1. RaCd2Sb2 [P-3m1, #164], in the RaCd2As2 lattice: HSE calculated direct band gap 1.068 eV
2. FrTl2NbS4 [I-42m]: r²SCAN calculated direct band gap 2.854 eV
3. FrRb2TaO4 [I-42m, #121], (001) biaxial strain, ε = -1%: DD-PBE0 calculated direct band gap 6.604 eV
4. rock-salt YN [Fm-3m], +1.5% uniaxial strain along [001]: HSE calculated direct band gap 1.532 eV, total energy per atom referenced to zero strain 2.846 meV atom⁻¹, uniaxial normal stress (compression negative) 4.069 GPa [lab value: unstrained YN (Fm-3m): smallest direct gap 1.45 eV (powder, optical absorption edge)]
5. ZrIrSb [F-43m, #216], (001) biaxial strain, ε = -1.2%: GGA-PBEsol calculated direct band gap 1.860 eV [lab value: unstrained ZrIrSb (F-43m): smallest direct gap 1.9 eV (powder, diffuse reflectance)]
6. KH [R3m, #160]: DFT-LDA calculated direct band gap 3.156 eV
7. CuAgGa2Se2Te2 [P1], on the lattice of CuAgAl2Se2Te2: mBJ calculated direct band gap 1.061 eV
8. Al3BN2P2 [P-4m2], at 8 GPa: PBEsol+D3(BJ) (remark: doubtful: the gap is so narrow that the bands may be crossed or inverted) calculated direct band gap 0.300 eV